DFT results

Formula & Symmetry & experiment & Method & Result \\
\hline
Sc5ZrZn6 & Cmmm & - & DFT-r2SCAN & ω$_{p}$ 3.68 eV; RMS Fermi velocity 3.79 ×10⁵ m/s; product of resistivity and mean free path 14.7 ×10⁻¹⁶ Ω m²; min. plasma freq. 3.44 eV; maximum plasma energy ħω_p 3.94 eV; product of resistivity and electron mean free path along the most favourable axis 12.8 ×10⁻¹⁶ Ω m² \\
ZrTi3Ge2 & I4mm & - & DFT-r2SCAN & ω$_{p}$ 2.87 eV; RMS Fermi velocity 3.20 ×10⁵ m/s; product of resistivity and mean free path 20.8 ×10⁻¹⁶ Ω m²; min. plasma freq. 1.75 eV; maximum plasma energy ħω_p 3.29 eV; product of resistivity and electron mean free path along the most favourable axis 16.4 ×10⁻¹⁶ Ω m² \\
Ni5B2 & C2/c & - & DFT-r2SCAN & ω$_{p}$ 3.38 eV; RMS Fermi velocity 2.94 ×10⁵ m/s; product of resistivity and mean free path 13.3 ×10⁻¹⁶ Ω m²; min. plasma freq. 3.08 eV; maximum plasma energy ħω_p 3.57 eV; product of resistivity and electron mean free path along the most favourable axis 12.2 ×10⁻¹⁶ Ω m² \\
monoclinic MgHf$_{2}$Ti$_{3}$N$_{6}$ & C2/m & - & DFT-r2SCAN & ω$_{p}$ 3.93 eV; RMS Fermi velocity 4.67 ×10⁵ m/s; product of resistivity and mean free path 16.2 ×10⁻¹⁶ Ω m²; min. plasma freq. 3.36 eV; maximum plasma energy ħω_p 4.76 eV; product of resistivity and electron mean free path along the most favourable axis 11.9 ×10⁻¹⁶ Ω m² \\
cubic NbFe$_{4}$Co & F$\bar{4}$3m & - & DFT-r2SCAN & ω$_{p}$ 2.83 eV; RMS Fermi velocity 1.91 ×10⁵ m/s; product of resistivity and mean free path 15.1 ×10⁻¹⁶ Ω m²; spin polarization of the current 37 % \\
tetragonal WPd$_{12}$Zn$_{3}$ & P4/mmm & - & DFT-r2SCAN & ω$_{p}$ 3.35 eV; RMS Fermi velocity 3.07 ×10⁵ m/s; product of resistivity and mean free path 16.5 ×10⁻¹⁶ Ω m²; min. plasma freq. 2.04 eV; maximum plasma energy ħω_p 3.85 eV; product of resistivity and electron mean free path along the most favourable axis 13.4 ×10⁻¹⁶ Ω m² \\
BaPtGe2Si & I4mm & - & DFT-r2SCAN & ω$_{p}$ 4.80 eV; RMS Fermi velocity 7.57 ×10⁵ m/s; product of resistivity and mean free path 17.0 ×10⁻¹⁶ Ω m²; min. plasma freq. 4.32 eV; maximum plasma energy ħω_p 5.03 eV; product of resistivity and electron mean free path along the most favourable axis 16.0 ×10⁻¹⁶ Ω m² \\
tetragonal VPt$_{9}$Al$_{2}$ & P4/mmm & - & DFT-r2SCAN & ω$_{p}$ 3.80 eV; RMS Fermi velocity 3.57 ×10⁵ m/s; product of resistivity and mean free path 13.3 ×10⁻¹⁶ Ω m²; min. plasma freq. 3.36 eV; maximum plasma energy ħω_p 4.01 eV; product of resistivity and electron mean free path along the most favourable axis 11.9 ×10⁻¹⁶ Ω m² \\
hexagonal MnCoGe & P$\bar{6}$2m & - & DFT-r2SCAN & ω$_{p}$ 3.22 eV; RMS Fermi velocity 3.36 ×10⁵ m/s; product of resistivity and mean free path 19.3 ×10⁻¹⁶ Ω m²; min. plasma freq. 3.01 eV; maximum plasma energy ħω_p 3.59 eV; product of resistivity and electron mean free path along the most favourable axis 16.9 ×10⁻¹⁶ Ω m² \\
tetragonal TiCu$_{2}$P & I4$_{1}$/amd & - & DFT-r2SCAN & ω$_{p}$ 3.12 eV; RMS Fermi velocity 3.06 ×10⁵ m/s; product of resistivity and mean free path 17.6 ×10⁻¹⁶ Ω m²; min. plasma freq. 2.71 eV; maximum plasma energy ħω_p 3.31 eV; product of resistivity and electron mean free path along the most favourable axis 15.5 ×10⁻¹⁶ Ω m² \\
hexagonal V & P6$_{3}$/mmc & V (Im-3m): plasma energy 5.16 eV (Drude fit by eye to infrared optical constants) & DFT-r2SCAN & ω$_{p}$ 2.35 eV; RMS Fermi velocity 2.31 ×10⁵ m/s; product of resistivity and mean free path 23.7 ×10⁻¹⁶ Ω m²; min. plasma freq. 2.08 eV; maximum plasma energy ħω_p 2.47 eV; product of resistivity and electron mean free path along the most favourable axis 21.6 ×10⁻¹⁶ Ω m² \\
orthorhombic TaNb$_{2}$W$_{3}$Mo$_{6}$ & Immm & - & DFT-r2SCAN & ω$_{p}$ 7.09 eV; RMS Fermi velocity 7.91 ×10⁵ m/s; product of resistivity and mean free path 8.18 ×10⁻¹⁶ Ω m²; min. plasma freq. 6.99 eV; maximum plasma energy ħω_p 7.20 eV; product of resistivity and electron mean free path along the most favourable axis 8.01 ×10⁻¹⁶ Ω m² \\
monoclinic La$_{6}$BiSb$_{3}$As$_{2}$ & C2/m & - & r2SCAN+rVV10 & ω$_{p}$ 0.94 eV; RMS Fermi velocity 3.95 ×10⁵ m/s; product of resistivity and mean free path 230 ×10⁻¹⁶ Ω m² \\
orthorhombic CaRhSi$_{2}$ & Cmcm & - & DFT-r2SCAN & ω$_{p}$ 5.19 eV; RMS Fermi velocity 7.00 ×10⁵ m/s; product of resistivity and mean free path 13.1 ×10⁻¹⁶ Ω m²; min. plasma freq. 3.50 eV; maximum plasma energy ħω_p 6.55 eV; product of resistivity and electron mean free path along the most favourable axis 8.07 ×10⁻¹⁶ Ω m² \\
SrCu2Zn2 & I4/mmm & - & DFT-r2SCAN & ω$_{p}$ 6.07 eV; RMS Fermi velocity 7.35 ×10⁵ m/s; product of resistivity and mean free path 11.1 ×10⁻¹⁶ Ω m²; min. plasma freq. 5.02 eV; maximum plasma energy ħω_p 6.54 eV; product of resistivity and electron mean free path along the most favourable axis 9.66 ×10⁻¹⁶ Ω m² \\
Ti3AlC & Cmcm & - & DFT-r2SCAN & ω$_{p}$ 3.64 eV; RMS Fermi velocity 3.27 ×10⁵ m/s; product of resistivity and mean free path 13.0 ×10⁻¹⁶ Ω m²; min. plasma freq. 1.91 eV; maximum plasma energy ħω_p 5.07 eV; product of resistivity and electron mean free path along the most favourable axis 7.05 ×10⁻¹⁶ Ω m² \\
monoclinic Ca$_{2}$YAu$_{6}$ & C2/m & - & DFT-r2SCAN & ω$_{p}$ 3.84 eV; RMS Fermi velocity 5.88 ×10⁵ m/s; product of resistivity and mean free path 20.8 ×10⁻¹⁶ Ω m²; min. plasma freq. 3.31 eV; maximum plasma energy ħω_p 4.50 eV; product of resistivity and electron mean free path along the most favourable axis 15.2 ×10⁻¹⁶ Ω m² \\
orthorhombic PaPuS$_{3}$ & Pnma & - & DFT-r2SCAN & ω$_{p}$ 0.98 eV; RMS Fermi velocity 1.59 ×10⁵ m/s; product of resistivity and mean free path 99.4 ×10⁻¹⁶ Ω m²; min. plasma freq. 0.84 eV; maximum plasma energy ħω_p 1.08 eV; product of resistivity and electron mean free path along the most favourable axis 85.3 ×10⁻¹⁶ Ω m² \\
cubic MgIrPdGa & F$\bar{4}$3m & - & DFT-r2SCAN & ω$_{p}$ 5.93 eV; RMS Fermi velocity 7.33 ×10⁵ m/s; product of resistivity and mean free path 11.5 ×10⁻¹⁶ Ω m² \\
orthorhombic ScMg$_{2}$Sn$_{3}$ & Cmmm & - & DFT-r2SCAN & ω$_{p}$ 6.08 eV; RMS Fermi velocity 8.85 ×10⁵ m/s; product of resistivity and mean free path 12.5 ×10⁻¹⁶ Ω m²; min. plasma freq. 5.10 eV; maximum plasma energy ħω_p 6.61 eV; product of resistivity and electron mean free path along the most favourable axis 11.2 ×10⁻¹⁶ Ω m² \\
tetragonal ZrPd$_{5}$Al & P4/mmm & - & DFT-r2SCAN & ω$_{p}$ 4.06 eV; RMS Fermi velocity 7.88 ×10⁵ m/s; product of resistivity and mean free path 24.0 ×10⁻¹⁶ Ω m²; min. plasma freq. 3.31 eV; maximum plasma energy ħω_p 4.39 eV; product of resistivity and electron mean free path along the most favourable axis 20.7 ×10⁻¹⁶ Ω m² \\
LaAgAu & P-6m2 & - & DFT-r2SCAN & ω$_{p}$ 4.80 eV; RMS Fermi velocity 5.51 ×10⁵ m/s; product of resistivity and mean free path 12.8 ×10⁻¹⁶ Ω m²; min. plasma freq. 4.01 eV; maximum plasma energy ħω_p 5.15 eV; product of resistivity and electron mean free path along the most favourable axis 11.2 ×10⁻¹⁶ Ω m² \\
orthorhombic Ca$_{3}$AgAu$_{6}$Ge$_{4}$ & Imm2 & - & DFT-r2SCAN & ω$_{p}$ 3.62 eV; RMS Fermi velocity 5.73 ×10⁵ m/s; product of resistivity and mean free path 23.7 ×10⁻¹⁶ Ω m²; min. plasma freq. 2.79 eV; maximum plasma energy ħω_p 4.75 eV; product of resistivity and electron mean free path along the most favourable axis 13.9 ×10⁻¹⁶ Ω m² \\
monoclinic RhPt$_{6}$Au & C2/m & - & DFT-r2SCAN & ω$_{p}$ 5.37 eV; RMS Fermi velocity 3.86 ×10⁵ m/s; product of resistivity and mean free path 7.94 ×10⁻¹⁶ Ω m²; min. plasma freq. 5.01 eV; maximum plasma energy ħω_p 5.62 eV; product of resistivity and electron mean free path along the most favourable axis 7.21 ×10⁻¹⁶ Ω m² \\